First-principles data

With BEEF-vdW, we obtain for MgGa3(1 1 1) (No. 221) (11.9 Å film) (remark: doubtful: it includes the strain energy of another functional's geometry) a surface energy σ of 0.47 J m⁻².

With PBEsol, we obtain for Be substituting for Sn in rock-salt SnSe (Fm-3m) (1 in 27) a theoretical gap between the highest occupied and lowest unoccupied levels of 0.069 eV.

With r2SCAN+D3(BJ), we obtain for a sheet of BiSbS2I2 (Pmn21) (1 layer) (remark: doubtful: the k-points may have missed a band edge, or a crossing of bands) a direction-averaged hole mass mh (harmonic mean) of 1.345 m_0.

With r2SCAN, we obtain for MgAl2S4 (I-42m) a theoretical E_gap of 3.46 eV. Experimentally, MgAl2S4 (Pnma) has an optical gap of 4.33 eV (at 13 K, by optical absorption, on a single crystal).

With HSE06, we obtain for TiTaZnC(11-20) (No. 160) (4.6 Å film) an electronic density of states near the Fermi level (within about 0.2 eV) of 0.465 states/eV per atom.

Calculations on Mg2CuAl (P4mm) with r2SCAN yield a length of lattice vector a of 2.966 Å, a c lattice constant of 7.834 Å, a density ρ of 3.352 g/cm^3, a mean nearest-neighbour distance of 2.695 Å and a smallest interatomic separation of 2.537 Å.

With PBEsol, we obtain for La6Ru6Zn2Cd (No. 71) an electronic density of states near the Fermi level (within about 0.4 eV) of 0.794 states/eV per atom and an E_mix (ref. La2Ru2Zn and La2Ru2Cd, both Immm) of 5.383 meV per atom.

Calculations on Cu-site Co in Rh2PtCuAl8 (No. 21) (1 in 4) with BEEF-vdW (remark: doubtful: the cells may differ in a second way, such as a distortion that only some of them made, so their differences needn't come from the stated change) yield an electronic density of states near the Fermi level (within about 0.4 eV) of 0.374 states/eV per atom.

Calculations on KGdTe2 (R-3m) with TASK yield a net magnetic moment μ of 1.75 μB per atom.

With r2SCAN+D3(BJ), we obtain for the neutral H interstitial in SrRuIrO6 (No. 149) (27-atom cell) (remark: doubtful) a total magnetic moment per cell of 4 Bohr magnetons and a maximum local spin moment of 1.444 Bohr magnetons.

With PET-OMAD-S (machine-learned potential), we obtain for a neutral As-site vacancy (site 3 of 6) in In5GaAs6 (No. 156) (36-atom cell, from the pure elements) an E_form of 2.15 eV.

With r2SCAN, we obtain for a neutral Au-site vacancy in BaAu3Bi3 (No. 176) (28-atom cell) an avg. 1NN radial relaxation around the defect (+ outward, − inward) of -0.056 Å and a maximum host-atom displacement of 0.144 Å.

With PBEsol+DMFT, we obtain for the (100) surface of TiMnO4 (I-4m2) (5.6 Å film) a largest persistent d-electron local moment in the paramagnet of 2.899 Bohr magnetons and a largest unscreened (instantaneous) d-shell local moment of 3.111 Bohr magnetons.

With r2SCAN, we obtain for As substituting for Se in Al2Se2Te (I41md) (1 in 16) a length of lattice vector a of 7.328 Å, a c lattice constant of 10.88 Å, an average distance from the dopant site to its 3 nearest neighbors of 2.437 Å and a change in average atomic volume of 0.834 %.

Calculations on Hf2TaSe4Te2 (No. 12) with r2SCAN yield an electronic density of states near the Fermi level (within about 0.2 eV) of 0.335 states/eV per atom.

With r2SCAN+D3(BJ), we obtain for TaSn3S7Se (No. 156) a length of lattice vector a of 3.608 Å and a c lattice constant of 23.90 Å.

With HSE06, we obtain for In2Te(1 1 0) (No. 12) (12.4 Å film) an electronic density of states near the Fermi level (within about 0.2 eV) of 0.269 states/eV per atom.

With MS-PBEl, we obtain for BaPd4Ge4 (No. 87) an electronic density of states near the Fermi level (within about 0.2 eV) of 0.291 states/eV per atom.

With r2SCAN+SOC, we obtain for Y4O (Pm-3m) an electronic density of states near the Fermi level (within about 0.4 eV) of 1.159 states/eV per atom.

With PBEsol, we obtain for Sc2ZrN3(0 0 1) (No. 71) (4.8 Å film) a work function Φ of 2.41 eV.

With r2SCAN, we obtain for Pb substituting for Mo (6-fold site) in WMo9Ge6 (C2) (1 in 18) an electronic density of states near the Fermi level (within about 0.4 eV) of 0.709 states/eV per atom.

Calculations on Pd-site Li in pyrite-type palladium dinitride (1 in 16) with HSE06 (remark: doubtful: it includes the strain energy of another functional's geometry) yield a substitutional energy of -2.13 eV.

Calculations on Y4AsTe3(1 0 0) (No. 139) (6.0 Å film) with rev-vdW-DF2 yield a work function Φ of 3.48 eV.

With r2SCAN, we obtain for a neutral Sb-site vacancy (site 4 of 4) in In2Al5Sb7 (No. 119) (28-atom cell, from the pure elements) an E_form of 3.45 eV.

With optPBE-vdW, we obtain for a (0001) film of MgAg3Zn3 (about 9 Å thick (on the ordered crystal's own axes)) a theoretical E_gap of 0.00 eV.

Calculations on CaPtH4 (No. 71) with PBEsol yield a direction-averaged hole mass mh (harmonic mean) of 0.447 m_0, a VRH shear modulus G of 19.83 GPa, a VRH-averaged elastic modulus E of 52.51 GPa, a Poisson's ratio (Hill) of 0.324 and a vL (polycrystal) of 3.457 km/s.

Calculations on Ti2NbSi2 (No. 127) with EV93 yield an electronic density of states near the Fermi level (within about 0.4 eV) of 0.509 states/eV per atom.

Calculations on the (001) surface of MnAsSe (P21/c) (10.7 Å film) with PET-OMat-S (machine-learned potential) yield a surface energy σ of 0.67 J m⁻².

Calculations on the (100) surface of Ir3Co (Imm2) (5.4 Å film) with PBEsol+DMFT yield a largest persistent d-electron local moment in the paramagnet of 1.257 Bohr magnetons, a largest unscreened (instantaneous) d-shell local moment of 1.785 Bohr magnetons and a quasiparticle mass enhancement 1/Z of 1.688.

Calculations on NbW2S3Te3 (Cm) with LDA yield an electronic density of states near the Fermi level (within about 0.4 eV) of 0.349 states/eV per atom.

Calculations on a neutral Hf-site vacancy in HfTi3CrC5 (No. 160) (40-atom cell) with PBEsol yield an electronic density of states near the Fermi level (within about 0.4 eV) of 0.416 states/eV per atom, a spin polarization ratio near the Fermi energy of 12.41 %, a total magnetic moment per cell of 3.246 Bohr magnetons and a maximum local spin moment of 0.888 Bohr magnetons.

Calculations on Ba-site Ca in Ba2Sr2Zn (No. 139) (25% Ca) with r2SCAN yield an electronic density of states near the Fermi level (within about 0.4 eV) of 1.051 states/eV per atom.